1. Fe2P-type Pt2Ge [P-62m]: PBE formation enthalpy -0.35 eV/atom
2. YTaCl8 [P2]: PBE+D3(BJ) formation enthalpy -1.77 eV/atom
3. Al4GaInP6 [#8]: PBE+D3 (remark: doubtful: it includes the strain energy of another functional's geometry) formation enthalpy -0.54 eV/atom
4. MoTe2 [Pa-3]: PET-OMat-S (machine-learned potential) formation enthalpy 0.13 eV/atom; vs measured: MoTe2 (P21/m): formation enthalpy -0.2902 eV/atom (powder, 298.15 K, quoted from O'Hare and Hope)
5. CuPt-ordered In0.5Ga0.5P: r²SCAN formation enthalpy -0.40 eV/atom
6. Sn2Cu5Ag [#25]: PET-OMat-S (machine-learned potential) formation enthalpy 0.02 eV/atom
7. PdPtGeSi [#31]: PBE formation enthalpy -0.53 eV/atom
8. GaIn5PSb5 [#8]: revPBE (remark: doubtful: it includes the strain energy of another functional's geometry) formation enthalpy -0.14 eV/atom
9. IrTiO4 [#65]: LDA formation enthalpy -2.32 eV/atom
10. ordered Cd0.2Mg0.4Zn0.4Te [#6]: PBEsol formation enthalpy -0.54 eV/atom
11. Hf2ZrTi2N5 [Imm2]: LDA (remark: doubtful: it includes the strain energy of another functional's geometry) formation enthalpy -2.38 eV/atom
12. MnS2 [P-1], sheet, 1 layer: LDA (remark: doubtful: it includes the strain energy of another functional's geometry) formation enthalpy -0.75 eV/atom
13. ordered Hf0.5Zr0.5Br4 [#3]: PBE+D3(BJ) formation enthalpy -1.64 eV/atom
14. TiS3 [P21/m], sheet, 1 layer: revPBE (remark: doubtful: it includes the strain energy of another functional's geometry) formation enthalpy -0.93 eV/atom
15. Na3SbS4 [I-43m]: PBE+D4 formation enthalpy -0.82 eV/atom
16. CdZn5O6 [P3m1]: SevenNet-0 (machine-learned potential) formation enthalpy -1.37 eV/atom
17. ordered Sc0.5Ga0.5N [#166]: PBEsol formation enthalpy -1.08 eV/atom
18. MgSn2O3 [Cmme], sheet, 1 layer: PBE+D3(BJ) formation enthalpy -1.54 eV/atom
19. BiSbSeTe2 [C2/m]: LDA (remark: doubtful: it includes the strain energy of another functional's geometry) formation enthalpy -0.25 eV/atom
20. ScSb3SeTe5 [#8], 2D form, 1L: PBE+D3(BJ) formation enthalpy -0.29 eV/atom
21. Ti2PbBaO6 [#44]: revPBE formation enthalpy -2.68 eV/atom
22. ordered SrHf0.5Zr0.25Ti0.25O3 [#83]: LAK (remark: doubtful: it includes the strain energy of another functional's geometry) formation enthalpy -3.66 eV/atom
23. NiFeB2 [#31]: PBE formation enthalpy -0.32 eV/atom
24. SbAs (antimony arsenide) [#160]: MACE-MPA-0 (machine-learned potential) formation enthalpy -0.02 eV/atom
25. GaAlP2 [Pmc21]: WC formation enthalpy -0.49 eV/atom
26. WNbS2Se2 [#156]: LDA (remark: doubtful: it includes the strain energy of another functional's geometry) formation enthalpy -0.93 eV/atom
27. YCI [#12], 2D form, 1L: PET-OMat-S (machine-learned potential) (remark: doubtful: it includes the strain energy of another functional's geometry) formation enthalpy -0.98 eV/atom
28. Sn4Pt4S8Te3Se5 [Cm]: PET-MAD-S 1.6 (machine-learned potential) (remark: doubtful: it includes the strain energy of another functional's geometry) formation enthalpy -0.37 eV/atom
29. PtHfSi [#216]: PET-OMAD-S (machine-learned potential) formation enthalpy -1.05 eV/atom